Calculated properties

CuZnInSe₃ (No. 8) by r²SCAN -> Debye temperature from elastic constants 247.2 K; vs experiment: CuZnInSe3 (alloy, F-43m): Debye temperature = 223 K (calorimetric, fit of Cp/T against T² below 6 K)
Y₅Nb₂O₁₂ (No. 12), -1% biaxial strain in the (001) plane by MACE-MPA-0 (machine-learned potential) -> strain energy per atom 2.311 meV per atom, mean biaxial stress (tension positive) -2.746 GPa
GaAl₃BP₅ (No. 160), +1% biaxial strain in the (10-10) plane, other dimensions held by evGW0@r2SCAN -> calculated minimum direct energy gap 2.002 eV
ZrCrAl6 (P4/mmm) by r²SCAN (remark: doubtful) -> heat of formation -0.3 eV/atom
NaHg₂LaP₂ (No. 164) by r2SCAN+D3(BJ) -> density of states within about 0.2 eV of the Fermi energy 0.289 states/eV per atom
TaNb2SiC4 (P3m1), P3m1 order with 30% unlike pairs by HSE06 (remark: doubtful: it includes the strain energy of another functional's geometry) -> energy per atom referenced to the P3m1-ordered phase with 40% unlike pairs -5.535 meV per atom
Ba₂Cu₂PBiO (No. 8) by SevenNet-0 (machine-learned potential) -> bulk elastic modulus 31 GPa
Cu2Ga2SeTe3 (Cm) by r²SCAN -> volume per atom 26 Å³ per atom
LaCrCl₂F₄ (No. 139), spins ferromagnetic by r²SCAN -> net magnetic moment μ 0.4 μB/atom
PbCd₄S₃Se₂ (No. 12) by r²SCAN -> volume per atom 23 Å³ per atom
TaSe5 (Cmcm) by mBEEF -> density of states within about 0.4 eV of the Fermi energy 0.316 states/eV per atom
Be2Zn2TeS3 (Cm) by rMS-RPBEl (remark: doubtful: it includes the strain energy of another functional's geometry) -> heat of formation -0.6 eV/atom
FeIr2Co (Pmmn) by r²SCAN -> density of states within about 0.2 eV of the Fermi energy 1.005 states/eV per atom, degree of spin polarisation around EF 39.72 %, maximum atom-resolved spin moment 2.686 μB
Cr₃GaTiSe₈ (No. 160), spins 120° order by LDA -> calculated minimum direct energy gap 0.291 eV
hexagonal SrNiO₃, +3% uniaxial strain along [1-100] by PET-OMat-S+D3(BJ) (machine-learned potential) -> volume per atom 12 Å³ per atom
ZrOsCoGa (No. 216), on the lattice of ZrFeCoGa by PBEsol -> stiffness matrix element C44 128.3 GPa, maximum atom-resolved spin moment 0.000 μB, νH 0.343, longitudinal sound speed in the polycrystalline material 6.011 km/s, aggregate shear-wave velocity VS 2.937 km/s, Debye temperature from elastic constants 415.5 K